{"formula": "Zn₆SeTe₅", "sg": "No. 8", "xc": "DFT-PBEsol", "ρ [g/cc]": 5.693, "avg. NN distance rNN [angstrom]": 2.551, "unit-cell edge length a [angstrom]": 7.343, "b [angstrom]": 12.72, "lattice constant c [angstrom]": 7.343, "β (conventional cell) [deg]": 109.4}
{"formula": "Sr2HfSnO6", "sg": "Fm-3m", "xc": "DFT-r2SCAN", "ρ [g/cc]": 6.911, "avg. NN distance rNN [angstrom]": 2.208, "unit-cell edge length a [angstrom]": 8.175, "⟨dNN⟩ (Sn site, 6-fold coordination) [angstrom]": 2.035}
{"formula": "cubic perovskite lead(II) titanate", "case": "relaxed from Pmmm", "measured": "a = 3.961 Å (cubic perovskite); PbTiO3 (P4mm): density 7.9 g/cm³ (single crystal)", "xc": "DFT-PBE", "ρ [g/cc]": 8.080, "avg. NN distance rNN [angstrom]": 2.146, "unit-cell edge length a [angstrom]": 3.964, "shortest interatomic distance involving Pb [angstrom]": 2.803}
{"formula": "GaAlS₃", "sg": "No. 8", "xc": "DFT-PBEsol", "ρ [g/cc]": 3.409, "avg. NN distance rNN [angstrom]": 2.290, "unit-cell edge length a [angstrom]": 15.35, "b [angstrom]": 3.607, "lattice constant c [angstrom]": 6.965, "β (conventional cell) [deg]": 102.9}
{"formula": "MoHfS₄", "sg": "No. 65", "xc": "DFT-r2SCAN", "ρ [g/cc]": 5.401, "avg. NN distance rNN [angstrom]": 2.429, "unit-cell edge length a [angstrom]": 8.420, "b [angstrom]": 8.489, "lattice constant c [angstrom]": 3.464, "⟨dNN⟩ (Hf site, 6-fold coordination) [angstrom]": 2.504}
{"formula": "Zn₂HgSeTe₂", "sg": "No. 119", "xc": "DFT-PBEsol", "ρ [g/cc]": 6.567, "avg. NN distance rNN [angstrom]": 2.590, "unit-cell edge length a [angstrom]": 4.295, "lattice constant c [angstrom]": 18.24, "⟨dNN⟩ (Zn site, 4-fold coordination) [angstrom]": 2.562}
{"formula": "Tl₃ScF₆", "sg": "No. 225", "xc": "DFT-PBE", "ρ [g/cc]": 6.255, "avg. NN distance rNN [angstrom]": 2.350, "unit-cell edge length a [angstrom]": 9.359, "⟨dNN⟩ (Sc site, 6-fold coordination) [angstrom]": 2.029}
{"formula": "Li₂SnWTe₆", "sg": "No. 146", "xc": "DFT-PBEsol", "ρ [g/cc]": 6.209, "avg. NN distance rNN [angstrom]": 2.739, "unit-cell edge length a [angstrom]": 6.925, "lattice constant c [angstrom]": 20.90, "mean first-shell distance at the Te site [angstrom]": 2.802}
{"formula": "Sn4S6SeTe", "sg": "P3m1", "xc": "PBE+D3(BJ)", "ρ [g/cc]": 5.247, "avg. NN distance rNN [angstrom]": 2.685, "unit-cell edge length a [angstrom]": 3.613, "lattice constant c [angstrom]": 24.46, "⟨dNN⟩ (Sn site, 6-fold coordination) [angstrom]": 2.744}
{"formula": "SnHg4SeTe4", "sg": "R3m", "xc": "DFT-PBEsol", "ρ [g/cc]": 9.311, "avg. NN distance rNN [angstrom]": 2.956, "unit-cell edge length a [angstrom]": 4.217, "lattice constant c [angstrom]": 52.47, "⟨dNN⟩ (Hg site, 6-fold coordination) [angstrom]": 2.991}
{"formula": "VSn₃S₇Te", "sg": "No. 160", "xc": "DFT-PBE", "ρ [g/cc]": 4.267, "avg. NN distance rNN [angstrom]": 2.516, "unit-cell edge length a [angstrom]": 7.690, "lattice constant c [angstrom]": 17.31, "⟨dNN⟩ (V site, 6-fold coordination) [angstrom]": 2.404}
{"formula": "lutetium orthotantalate (LuTaO₄)", "sg": "No. 13", "measured": "a = 5.237, b = 5.424, c = 5.058 Å (M'-type fergusonite, P2/a, ceramic, P2/a setting, powder XRD, on the paper's own axes); LuTaO4 (phase not stated): density 9.75 g/cm³", "xc": "DFT-PBE", "ρ [g/cc]": 9.097, "avg. NN distance rNN [angstrom]": 1.987, "unit-cell edge length a [angstrom]": 5.044, "b [angstrom]": 5.775, "lattice constant c [angstrom]": 5.272, "β (conventional cell) [deg]": 93.58}
{"formula": "NbZrO₄", "sg": "No. 123", "xc": "DFT-PBEsol", "ρ [g/cc]": 6.566, "avg. NN distance rNN [angstrom]": 2.157, "unit-cell edge length a [angstrom]": 3.553, "lattice constant c [angstrom]": 4.971, "⟨dNN⟩ (Nb site, 8-fold coordination) [angstrom]": 2.151}
{"formula": "chromium(III) tantalate (CrTaO₄)", "sg": "No. 63", "xc": "DFT-PBE", "ρ [g/cc]": 6.318, "avg. NN distance rNN [angstrom]": 1.880, "unit-cell edge length a [angstrom]": 5.755, "b [angstrom]": 8.817, "lattice constant c [angstrom]": 6.153, "⟨dNN⟩ (Ta site, 4-fold coordination) [angstrom]": 1.877}
{"formula": "WO2", "sg": "P21/c", "measured": "density 11 g/cm³, a = 4.86, c = 2.77 Å (distorted rutile, rutile-type subcell of distorted structure, on the paper's own axes)", "xc": "DFT-PBE", "ρ [g/cc]": 11.73, "avg. NN distance rNN [angstrom]": 2.038, "unit-cell edge length a [angstrom]": 4.844, "b [angstrom]": 4.558, "lattice constant c [angstrom]": 5.744, "β (conventional cell) [deg]": 105.5}
{"formula": "MgCdSSe", "sg": "Pmm2", "xc": "DFT-PBE", "ρ [g/cc]": 3.900, "avg. NN distance rNN [angstrom]": 2.535, "unit-cell edge length a [angstrom]": 4.212, "b [angstrom]": 4.229, "lattice constant c [angstrom]": 5.922, "⟨dNN⟩ (Cd site, 4-fold coordination) [angstrom]": 2.624}
{"formula": "NbW₃Si₈", "sg": "No. 71", "xc": "DFT-r2SCAN", "ρ [g/cc]": 8.787, "avg. NN distance rNN [angstrom]": 2.622, "unit-cell edge length a [angstrom]": 4.559, "b [angstrom]": 7.896, "lattice constant c [angstrom]": 9.126, "⟨dNN⟩ (Nb site, 10-fold coordination) [angstrom]": 2.637}
{"formula": "InGaAlP₃", "sg": "No. 156", "xc": "DFT-PBEsol", "ρ [g/cc]": 3.853, "avg. NN distance rNN [angstrom]": 2.389, "unit-cell edge length a [angstrom]": 3.940, "lattice constant c [angstrom]": 19.52, "⟨dNN⟩ (P site, 4-fold coordination) [angstrom]": 2.424}
{"formula": "MgBeS4", "sg": "P21/c", "xc": "DFT-PBE", "ρ [g/cc]": 2.699, "avg. NN distance rNN [angstrom]": 2.208, "unit-cell edge length a [angstrom]": 5.806, "b [angstrom]": 5.848, "lattice constant c [angstrom]": 5.856, "β (conventional cell) [deg]": 90.27}
{"formula": "Mo", "sg": "Im-3m", "measured": "density 10220 kg/m³ (>99% pure), a = 3.14 Å (bcc, 298 K)", "xc": "DFT-r2SCAN", "ρ [g/cc]": 10.15, "avg. NN distance rNN [angstrom]": 2.732, "unit-cell edge length a [angstrom]": 3.155, "⟨dNN⟩ (Mo site, 8-fold coordination) [angstrom]": 2.732}
{"formula": "tetragonal LaOCl", "sg": "P4/nmm", "measured": "density 5.41 g/cm³, a = 4.12, c = 6.883 Å (293 K, diffraction)", "xc": "DFT-PBE", "ρ [g/cc]": 5.307, "avg. NN distance rNN [angstrom]": 2.661, "unit-cell edge length a [angstrom]": 4.129, "lattice constant c [angstrom]": 6.986, "⟨dNN⟩ (La site, 4-fold coordination) [angstrom]": 2.394}
{"formula": "SnMoS₄", "sg": "No. 10", "xc": "r2SCAN+rVV10", "ρ [g/cc]": 4.545, "avg. NN distance rNN [angstrom]": 2.443, "unit-cell edge length a [angstrom]": 5.622, "b [angstrom]": 3.457, "lattice constant c [angstrom]": 6.448, "β (conventional cell) [deg]": 91.74}
{"formula": "NbZrTi₂O₈", "sg": "No. 44", "xc": "DFT-PBE", "ρ [g/cc]": 4.858, "avg. NN distance rNN [angstrom]": 1.992, "unit-cell edge length a [angstrom]": 6.685, "b [angstrom]": 6.782, "lattice constant c [angstrom]": 6.149}
{"formula": "TiTaC2", "sg": "Pmm2", "xc": "DFT-PBE", "ρ [g/cc]": 9.286, "avg. NN distance rNN [angstrom]": 2.239, "unit-cell edge length a [angstrom]": 2.813, "b [angstrom]": 3.047, "lattice constant c [angstrom]": 5.277, "⟨dNN⟩ (C site, 12-fold coordination) [angstrom]": 2.606}
{"formula": "KNaCr₂Se₄", "sg": "No. 12", "case": "spins antiparallel between neighbouring (010) planes", "xc": "DFT-PBEsol", "ρ [g/cc]": 4.701, "avg. NN distance rNN [angstrom]": 2.656}
{"formula": "cubic perovskite potassium trifluoronickelate", "case": "+1.2% uniaxial deformation along [110]", "measured": "unstrained KNiF3 (perovskite, Pm-3m): density 3.978 g/cm³ (298 K, X-ray density, X-ray powder diffraction)", "xc": "DFT-PBE", "ρ [g/cc]": 3.838, "avg. NN distance rNN [angstrom]": 2.194, "shortest bond length from K to its first coordination sphere [angstrom]": 2.853, "longest K bond length in the first coordination shell [angstrom]": 2.901, "mean transverse normal strain [%]": -0.361}
{"formula": "lithium manganese(II) phosphate (LiMnPO₄)", "sg": "No. 148", "measured": "LiMnPO4 (lithiophilite, Pnma): density 3.5 g/cm³", "xc": "DFT-PBE", "remark": "not the ground state", "ρ [g/cc]": 3.058, "avg. NN distance rNN [angstrom]": 1.668, "unit-cell edge length a [angstrom]": 5.032, "lattice constant c [angstrom]": 23.30, "shortest interatomic distance involving Mn [angstrom]": 2.110}
{"formula": "GdYPt₂Sb₂", "sg": "No. 160", "xc": "DFT-PBEsol", "ρ [g/cc]": 10.40, "avg. NN distance rNN [angstrom]": 2.827, "unit-cell edge length a [angstrom]": 4.631, "lattice constant c [angstrom]": 22.69, "⟨dNN⟩ (Sb site, 4-fold coordination) [angstrom]": 2.836}
{"formula": "Ta₃Al₃C₅", "sg": "No. 194", "xc": "DFT-PBEsol", "ρ [g/cc]": 9.347, "avg. NN distance rNN [angstrom]": 2.082, "unit-cell edge length a [angstrom]": 3.243, "lattice constant c [angstrom]": 26.68, "⟨dNN⟩ (Ta site, 6-fold coordination) [angstrom]": 2.284}
{"formula": "trihafnium tetranitride (Hf₃N₄)", "sg": "No. 220", "case": "biaxially strained by +1.6% in the (001) plane", "measured": "unstrained Hf3N4 (cubic (c-Hf3N4), I-43d): density 13.06 g/cm³", "xc": "DFT-PBEsol", "ρ [g/cc]": 9.260, "avg. NN distance rNN [angstrom]": 2.038, "shortest bond length from N to its first coordination sphere [angstrom]": 2.037, "longest N bond length in the first coordination shell [angstrom]": 2.054, "ε⊥ (normal to the (001) plane) [%]": -2.835}
{"formula": "SnFCl", "sg": "No. 129", "xc": "DFT-r2SCAN", "ρ [g/cc]": 4.876, "avg. NN distance rNN [angstrom]": 2.664, "unit-cell edge length a [angstrom]": 4.002, "lattice constant c [angstrom]": 7.365, "⟨dNN⟩ (Sn site, 4-fold coordination) [angstrom]": 2.485}
{"formula": "ordered W₀.₅Mo₀.₅Se₂", "sg": "No. 187", "xc": "PBE+D3(BJ)", "ρ [g/cc]": 8.324, "avg. NN distance rNN [angstrom]": 2.532, "unit-cell edge length a [angstrom]": 3.279, "lattice constant c [angstrom]": 12.76, "⟨dNN⟩ (Se site, 3-fold coordination) [angstrom]": 2.532}